Y2PdSn (Fm-3m) was studied in r2SCAN+rVV10, where its V/N equals 23.9 Å³ per atom.
Experiment gives CrO2 (P42/mnm) a volume of 9.50 Å³/atom (diffraction). Within DFT-r2SCAN, CrO2 (Pnma) is found to have a V/N of 10.3 Å³ per atom.
Rb2LiMnH6 (P-3m1) was studied in DFT-r2SCAN, where its V/N equals 14.7 Å³ per atom.
Within DFT-r2SCAN, La2RhCu (P2_1/m) is found to have a V/N of 24.4 Å³ per atom.
Within DFT-r2SCAN, Ca3Pd4P4 (Immm) is found to have a V/N of 17.4 Å³ per atom.
Fe4Co8Ga3Ge (R-3m) was studied in DFT-r2SCAN, where its V/N equals 11.4 Å³ per atom.
Within DFT-r2SCAN, ScTiAs (P4/nmm) is found to have a V/N of 17.9 Å³ per atom.
Within DFT-r2SCAN, epsilon-FeSi (P213) is found to have a V/N of 11.0 Å³ per atom.
Within DFT-r2SCAN, MnFe3Al4 (P4/mmm) (without spin polarization) is found to have a V/N of 11.6 Å³ per atom.
CaCd2Al (Cmcm) was studied in DFT-r2SCAN, where its V/N equals 23.2 Å³ per atom.
MgCoGe (P4/nmm) was studied in DFT-PBEsol, where its V/N equals 15.1 Å³ per atom.
FeBi2 (I4/mcm) was studied in DFT-r2SCAN, where its V/N equals 23.8 Å³ per atom.
ZrCoGe (Pnma) was studied in r2SCAN+rVV10, where its V/N equals 15.5 Å³ per atom.
Within DFT-r2SCAN, Sr3Al2O6 (I4/mmm) is found to have a V/N of 12.9 Å³ per atom.
When Bi2Fe4O9 (Pbam) is measured, the volume is 13.34 Å³/atom (diffraction). mullite-type Bi2Fe4O9 was studied in r2SCANh, where its V/N equals 13.5 Å³ per atom.
Ge4Te3S (P2/c) was studied in r2SCAN+rVV10, where its V/N equals 25.7 Å³ per atom.